NbTcP (niobium technetium phosphide) in Pnma was studied in r²SCAN, where its V/N equals 14.4 A^3/atom.

Within r²SCAN, K$_6$CdO$_4$ (potassium cadmium oxide) in P6$_3$mc is found to have a V/N of 19.5 A^3/atom.

Sc6SnSi2 in Immm was studied in r²SCAN, where its V/N equals 21.2 A^3/atom.

Y6C2NTe3 in C2/m was studied in r²SCAN, where its V/N equals 21.9 A^3/atom.

Within r²SCAN, intermetallic Cr$_4$Ir$_5$Zn in P4/mmm is found to have a V/N of 13.6 A^3/atom.

BaSn$_2$F$_6$ (barium tin fluoride) in C2/c was studied in r²SCAN, where its V/N equals 17.3 A^3/atom.

Within r²SCAN, Na3PS3 in P213 is found to have a V/N of 21.8 A^3/atom.

Within r²SCAN, Y$_3$FeSi$_3$ (yttrium iron silicide) in C2/m is found to have a V/N of 20.1 A^3/atom.

Within r2SCAN+rVV10, Er(OH)$_2$Br in P2$_1$/m is found to have a V/N of 12.2 A^3/atom.

cesium tetrathiotungstate in P2$_1$/m was studied in r2SCAN+rVV10, where its V/N equals 33.3 A^3/atom. Experiment gives Cs2WS4 (Pnma) a volume of 33.20 Å³/atom (170 K, diffraction).

Within r2SCAN+U, CaCuF4 in I41/a is found to have a V/N of 12.8 A^3/atom. In experiments on CaCuF4 (I4/mcm), the volume is 12.43 Å³/atom (diffraction).

Na3LiPu2Se6 in C2/m was studied in r2SCAN+rVV10, where its V/N equals 24.8 A^3/atom.

CsYCu2P2 in P-3m1 was studied in r²SCAN, where its V/N equals 21.9 A^3/atom.

Zr5Al2Sb in I4/mcm was studied in r²SCAN, where its V/N equals 21.2 A^3/atom.

Within r2SCAN+rVV10, Ag$_2$SbTe$_2$Se in Cmc2$_1$ is found to have a V/N of 29.3 A^3/atom.

Within r2SCAN+rVV10, Bi$_3$Te$_2$Se$_2$ in C2/m is found to have a V/N of 34.3 A^3/atom.